Computed values

Within r²SCAN, tetragonal EuSe2 (space group I4/mcm) is found to have an a of 6.379 angstrom and a unit cell dimension c of 7.703 angstrom. Experiment gives it a = 6.396, c = 7.859 Å (tetragonal, single crystal, 273 K, single-crystal X-ray diffraction). Within HSEsol, orthorhombic Ba3Gd2P4S16 (space group Pbcn) is found to have a formation energy of -1.35 eV atom⁻¹. orthorhombic BaY2ZnO5 (space group Pnma) was studied in r2SCAN+D3, where its atomic volume equals 13.7 Å3/atom. As measured, it has a volume of 13.81 Å³/atom (diffraction). smithsonite (ZnCO3) was studied in r2SCANh, where its atomic volume equals 9.3 Å3/atom. As measured, it has a volume of 9.39 Å³/atom (diffraction). Within HSEsol, chalcopyrite LiInTe2 (space group I-42d) is found to have an atomic volume of 32.1 Å3/atom. Within vdW-DF2, hexagonal Laves phase LaOs2 is found to have a formation energy of -0.21 eV atom⁻¹. Within r2SCAN0, CaC2-type GdC2 is found to have an a of 3.731 angstrom and a unit cell dimension c of 6.254 angstrom. Measurements on it find a = 3.72, c = 6.27 Å (CaC2 type). AlSb was studied in HSE06, where its formation energy equals -0.29 eV atom⁻¹. When it is measured, the formation enthalpy is -50.2 kJ/mol. rock-salt ZrC was studied in SCAN, where its speed of sound for longitudinal waves equals 8.36 km s⁻¹, its transverse sound speed c_T equals 5.11 km s⁻¹ and its Debye temp. equals 713 K. Measurements on it find a longitudinal speed of sound of 8.24 km/s (298 K) and a Debye temperature of 690 K (NaCl type, from elastic constants). Within r2SCAN+rVV10, tetragonal BaLa2ZnO5 (space group I4/mcm) is found to have an atomic volume of 15.2 Å3/atom. Experiment gives it a volume of 15.37 Å³/atom (diffraction). Within LAK, L12 TaRh3 is found to have a formation energy of -0.61 eV atom⁻¹. Within vdW-DF-cx, orthorhombic Cd2SnO4 is found to have a formation energy of -1.44 eV atom⁻¹. hübnerite (MnWO4) was studied in PBE, where its a equals 4.793 angstrom, its lattice constant b equals 5.813 angstrom, its unit cell dimension c equals 5.019 angstrom and its unit-cell angle β equals 91.18 deg. Experimentally, it has a = 4.823, b = 5.753, c = 4.992 Å (monoclinic wolframite, 1.5 K, diffraction, on the paper's own axes). Within LC-ωPBE, tetragonal Tl2CdSnSe4 (space group I-42m) (at the r2SCAN+rVV10 geometry) is found to have a calculated smallest direct band-gap energy E_g,dir of 5.06 eV. In the lab, Tl2CdSnSe4 (I-42m) shows a band gap of 1.39 eV (optical). NaTl-type LiIn was studied in RPBE (remark: from a calculation that gave no moduli), where its C11 equals 29.8 GPa, its C12 equals 28.9 GPa, its C13 equals 28.9 GPa, its C33 equals 29.8 GPa, its C44 equals 21.5 GPa and its C66 equals 21.5 GPa. In experiments on it, the C11 is 55.89 GPa (single crystal, 293 K, ultrasonic), the C12 is 41.69 GPa (single crystal, 293 K, ultrasonic) and the C44 is 26.36 GPa (single crystal, 293 K, ultrasonic). rutile (TiO2) was studied in r²SCAN, where its a equals 4.597 angstrom and its unit cell dimension c equals 2.953 angstrom. When it is measured, a = 4.59 Å (tP6). cubic V (space group Im-3m) was studied in LDA, where its bulk modulus B equals 211 GPa. Experimentally, it has a bulk modulus of 161.9 GPa (bcc). PbTaSe2 (space group P-6m2) was studied in vdW-DF3-opt2, where its formation energy equals -0.67 eV atom⁻¹. hexagonal La2O2S (geometry: r2SCAN) was studied in PBE0, where its calculated smallest direct band-gap energy E_g,dir equals 5.13 eV. K4Si23 (space group Pm-3n) was studied in PBE+D3, where its speed of sound for longitudinal waves equals 7.84 km s⁻¹, its transverse sound speed c_T equals 4.71 km s⁻¹ and its Debye temp. equals 573 K. In the lab, it shows a Debye temperature of 577 K (type-I clathrate). Within r2SCANh, zinc-blende ZnSe (space group F-43m) is found to have a low-frequency dielectric constant of 9.1. In the lab, it shows a static permittivity of 9.1 (clamped). orthorhombic Cs2Cd3Te4 (space group Ibam) was studied in vdW-DF2, where its atomic volume equals 43.1 Å3/atom. In experiments on it, the volume is 37.08 Å³/atom (diffraction). BaMn2P2 (space group I4/mmm) was studied in r2SCAN+rVV10, where its modulus of elasticity in shear (isotropic) equals 38.6 GPa, its Young's modulus (isotropic average) equals 94.5 GPa, its orientation-averaged Poisson's ratio equals 0.225, its C11 equals 129 GPa, its C12 equals 16.7 GPa and its C13 equals 33.2 GPa. orthorhombic BiMg2VO6 (space group Pnma) was studied in r2SCAN+D3, where its low-frequency dielectric constant equals 12.2. Within vdW-DF3-opt2, SrB4O7 (space group Pmn21) is found to have a formation energy of -2.81 eV atom⁻¹. As measured, it has a formation enthalpy of -3332.6 kJ/mol, or -2.8783 eV/atom (orthorhombic, 298 K). Within optB86b-vdW, grossite (CaAl4O7) is found to have an atomic volume of 12.6 Å3/atom. In the lab, it shows a volume of 12.40 Å³/atom (diffraction). Within vdW-DF3-opt2, AlB2-type MgB2 (space group P6/mmm) is found to have a bulk modulus B of 150 GPa. In the lab, MgB2 (P6/mmm) shows a bulk modulus of 151 GPa. hexagonal Pr2O3 was studied in HSE06+D3, where its a equals 3.859 angstrom and its unit cell dimension c equals 5.984 angstrom. When Pr2O3 (P-3m1) is measured, a = 3.854, c = 6.007 Å (powder X-ray diffraction). reedmergnerite (NaSi3BO8) was studied in rev-vdW-DF2, Reuss's bound, as under hydrostatic pressure, where its bulk modulus B equals 69 GPa. Measurements on it find a bulk modulus of 68.7 GPa (triclinic feldspar, B ordered in T1o, high-pressure powder X-ray diffraction). cubic PtAs2 (space group Pa-3) was studied in B3LYP, where its calculated smallest direct band-gap energy E_g,dir equals 1.33 eV. epsilon-FeSi was studied in rev-vdW-DF2, where its Fe spin moment equals 0.00 Bohr magnetons. Within r2SCANh, monoclinic Bi4O3(BO3)2 (space group P2_1/c) is found to have a calculated smallest direct band-gap energy E_g,dir of 3.99 eV. Experimentally, Bi4O3(BO3)2 (P21/c) has a band gap of 3.02 eV.